DFT results

formula; symmetry; system; functional; atomic volume [Å^3/atom]; expt.
CuPt; No. 51; -; SevenNet-l3i5 (machine-learned potential); 13.8; -
LaLuCu2O6; No. 155; -; DFT-r2SCAN; 11.0; -
CsAsCl6; No. 166; -; DFT-HSE06; 32.4; -
WCo2Ni; P4/mmm; -; PET-OMat-S (machine-learned potential); 11.7; -
Hf2InC MAX phase; No. 194; -3% uniaxial strain along [1-100]; DFT-PBEsol; 16.9; -
RbYIn2I6; R3; -; DFT-HSE06; 49.4; -
LuPdAl; Pnma; +1.5% uniaxial strain along [001]; HISS; 19.1; -
V2O3; No. 12; -; DFT-PBEsol; 9.2; V2O3 (R-3c): volume = 9.88 Å³/atom (diffraction)
Sr4TiRuO8; No. 65; -; DFT-PBEsol; 13.5; -
Sn7Ge4Si; P3m1; -; DFT-PBEsol; 29.3; -
BaAl2O4; P6322; -1.2% biaxial strain in the (0001) plane; DFT-HSE06; 14.6; unstrained BaAl2O4 (P6322): volume = 14.88 Å³/atom (diffraction)
Cs2UI6; No. 225; -; PET-OMat-S (machine-learned potential); 50.9; -
KTlCdSnS4; No. 23; -; DFT-PBEsol; 24.7; -
Au8Ge; No. 139; -; DFT-r2SCAN; 17.6; -
Mg2AgAlTe4; No. 121; -; PET-OMAD-S (machine-learned potential); 31.6; -
C6H9N3S2; P21; +2.4% biaxial strain in the (001) plane; r2SCAN+D3(BJ)-ATM; 12.3; -